Calculated properties

Calculations on indium telluride (InTe) in P6₃/mmc, No. 194 with LDA (VWN) (remark: doubtful: the gap is so narrow that the bands may be crossed or inverted) yield a computed band gap of 0.12 eV. Measurements on InTe (P63/mmc) find a band gap of 1.8 eV (film, 2 layers, scanning tunnelling spectroscopy).
With rSCAN, we obtain for CsRbTiBr3I3 in C2 a computed band gap of 0.93 eV.
With DFT-PBEsol, we obtain for hafnium titanium oxide (HfTi₃O₈) in P-4m2, No. 115 (+0.5% equibiaxial strain in (100)) a computed band gap of 2.08 eV.
Calculations on Ta3S2 in Aem2 with DFT-r2SCAN yield a computed band gap of 0.00 eV.
With vdW-DF-cx, we obtain for KSrHfBiO₆ in F-43m, No. 216 (-0.75% equibiaxial strain in (111)) a computed band gap of 1.09 eV.
With optB88-vdW, we obtain for strontium titanium ruthenium oxide (Sr₂TiRuO₆) in P4/mmm, No. 123 (-3% equibiaxial strain in (001)) a computed band gap of 0.00 eV.
Calculations on CsPbIClBr in Pmmm, No. 47 (+3% shear deformation between [010] and [100]) with DFT-PBEsol yield a computed band gap of 1.28 eV.
Calculations on intermetallic Fe₃CoNi₂ in Pmmm, No. 47 (5 GPa) with DFT-PBEsol yield a computed band gap of 0.00 eV.
Calculations on a sheet of Mo2S3Se (+2% biaxial strain in its plane) with vdW-DF-cx yield a computed band gap of 1.40 eV.
Calculations on Mg3S2Se in P3m1 with DFT-PBEsol yield a computed band gap of 2.61 eV.
Calculations on hafnium carbide (Hf₈C₅) in R-3m, No. 166 (+1% equibiaxial strain in (0001)) with rev-vdW-DF2 yield a computed band gap of 0.00 eV.
Calculations on HgGa2S4 in Ama2 (+2.4% biaxial strain in the (001) plane) with GLLB-SC yield a computed band gap of 1.69 eV. Measurements on unstrained HgGa2S4 (I-4) find a band gap of 2.84 eV.
With AM05, we obtain for copper gallium tin oxide (CuGaSn₂O₆) in R3, No. 146 a computed band gap of 0.00 eV.
Calculations on As₂Se₃ in C2/m, No. 12 with HSE06@PBE yield a computed band gap of 0.87 eV. In the lab, As2Se3 (P21/c) shows a band gap of 1.99 eV (single crystal, 10 K, electroabsorption).
With DFT-r2SCAN, we obtain for cubic LiNbO₃ a computed band gap of 2.11 eV. As measured, LiNbO3 (R3c) has a band gap of 4.0 eV (approximate value).
Calculations on GeSi₃ in R3m, No. 160 (-0.75% equibiaxial strain in (0001)) with revPBE yield a computed band gap of 0.52 eV.